Computed values

In3Ga2AsSb4 (R3m), -2.25% uniaxial strain along [0001], other dimensions held by DFT (PBEsol) → frequency of the lowest Γ-point optical mode (negative values denote imaginary frequencies) 24.52 cm-1
eta-Ti3N2 (R-3m), at 5 GPa by HSE06 hybrid DFT → frequency of the lowest Γ-point optical mode (negative values denote imaginary frequencies) 170.7 cm-1
orthorhombic AgCNS (Pnnm), -2% biaxial strain in the (001) plane by r2SCAN meta-GGA → frequency of the lowest Γ-point optical mode (negative values denote imaginary frequencies) 11.45 cm-1, mean electronic dielectric constant ε∞ 3.701, isotropically averaged refractive index n(λ → ∞) 1.924
Cd4SSe3 (R3m) by r2SCAN meta-GGA → frequency of the lowest Γ-point optical mode (negative values denote imaginary frequencies) 27.79 cm-1, lattice thermal conductivity (κxx + κyy + κzz)/3 at 300 K 7.332 W m⁻¹ K⁻¹, in-plane (⊥ c) lattice thermal conductivity at 300 K 7.258 W m⁻¹ K⁻¹, lattice thermal conductivity (κxx + κyy + κzz)/3 at 300 K with one isotope per element 7.529 W m⁻¹ K⁻¹
Nb3TiTa2 (R-3m, rhombohedral), lattice parameters set to Ta2Nb3V values by HSE06 hybrid DFT → frequency of the lowest Γ-point optical mode (negative values denote imaginary frequencies) -78.45 cm-1
YCaSe2 (P4/mmm, tetragonal) by DFT-LDA → frequency of the lowest Γ-point optical mode (negative values denote imaginary frequencies) 88.13 cm-1
ZnAg2Pd2 (I4/mmm, tetragonal) by r2SCAN meta-GGA → frequency of the lowest Γ-point optical mode (negative values denote imaginary frequencies) 84.73 cm-1
MgWS4 (P2/c) by r2SCAN meta-GGA → frequency of the lowest Γ-point optical mode (negative values denote imaginary frequencies) 40.08 cm-1
GaAlTe3 (P21/m, monoclinic) by rVV10 → frequency of the lowest Γ-point optical mode (negative values denote imaginary frequencies) 19.46 cm-1
PdRhTi4 (P4/mmm, tetragonal), ε_biax = -3% in the (001) plane by r2SCAN meta-GGA → frequency of the lowest Γ-point optical mode (negative values denote imaginary frequencies) 93.84 cm-1
AuBiS2 (R-3m), +0.75% biaxial strain in the (0001) plane by WC → frequency of the lowest Γ-point optical mode (negative values denote imaginary frequencies) 42.54 cm-1
CdHgZn6Se8 (P3m1) by DFT (PBEsol) → frequency of the lowest Γ-point optical mode (negative values denote imaginary frequencies) 16.69 cm-1, in-plane (⊥ c) lattice thermal conductivity at 300 K 3.096 W m⁻¹ K⁻¹
Pb2CuAs3 (Cc, monoclinic), ε_biax = -1.5% in the (010) plane by r2SCAN meta-GGA → frequency of the lowest Γ-point optical mode (negative values denote imaginary frequencies) 32.79 cm-1
AlB4N5 (Imm2, orthorhombic) by r2SCAN meta-GGA → frequency of the lowest Γ-point optical mode (negative values denote imaginary frequencies) 307.1 cm-1, lattice thermal conductivity (κxx + κyy + κzz)/3 at 300 K 189.2 W m⁻¹ K⁻¹, lattice thermal conductivity (κxx + κyy + κzz)/3 at 300 K with one isotope per element 216.3 W m⁻¹ K⁻¹
AgAlSnS4 (I-4), +1.6% biaxial strain in the (001) plane, other dimensions held by DFT (PBEsol) → frequency of the lowest Γ-point optical mode (negative values denote imaginary frequencies) 57.62 cm-1, mean electronic dielectric constant ε∞ 6.704, isotropically averaged refractive index n(λ → ∞) 2.589, signed birefringence (nε − nω) -0.053
Ga2In2P3As (P-4m2, tetragonal) by HSE06 hybrid DFT → frequency of the lowest Γ-point optical mode (negative values denote imaginary frequencies) 54.23 cm-1
AlIrFeHf (F-43m, cubic), lattice parameters set to HfFeIrIn values by r2SCAN meta-GGA (remark: doubtful: the run may have ended in a false, metastable or unconverged electronic or spin state) → frequency of the lowest Γ-point optical mode (negative values denote imaginary frequencies) -79.18 cm-1
PdV5 (Cmmm, orthorhombic), uniaxial strain ∥ [001]: -0.75% by r2SCAN meta-GGA → frequency of the lowest Γ-point optical mode (negative values denote imaginary frequencies) 142.7 cm-1
B1 tantalum carbide, ε_biax = -1.5% in the (110) plane by HSE06 hybrid DFT → frequency of the lowest Γ-point optical mode (negative values denote imaginary frequencies) 569.8 cm-1
orthorhombic perovskite lanthanum scandate, uniaxial strain ∥ [010]: +1.2% by DFT (PBEsol) → frequency of the lowest Γ-point optical mode (negative values denote imaginary frequencies) 90.29 cm-1, mean electronic dielectric constant ε∞ 5.072, isotropically averaged refractive index n(λ → ∞) 2.252; vs lab value: LaScO3 (Pnma): refractive index = 2.11 (film, ellipsometry at 400 nm)
Pb5SnPt6 (R32, rhombohedral), ε_biax = -2.25% in the (0001) plane by r2SCAN meta-GGA → frequency of the lowest Γ-point optical mode (negative values denote imaginary frequencies) 53.95 cm-1
CoFe2 (P-3m1, trigonal), (0001) plane strained biaxially by +3%, remaining dimensions unchanged by r2SCAN meta-GGA → frequency of the lowest Γ-point optical mode (negative values denote imaginary frequencies) 192.6 cm-1
Mg2Hg2S3Se (Pmm2, orthorhombic), lattice parameters set to Cd2Mg2S3Se values by PET-MAD-S 1.6 (machine-learned potential) → frequency of the lowest Γ-point optical mode (negative values denote imaginary frequencies) 24.68 cm-1
ZnNiRhCa2 (Imm2, orthorhombic) by HSE06 hybrid DFT → frequency of the lowest Γ-point optical mode (negative values denote imaginary frequencies) 106.8 cm-1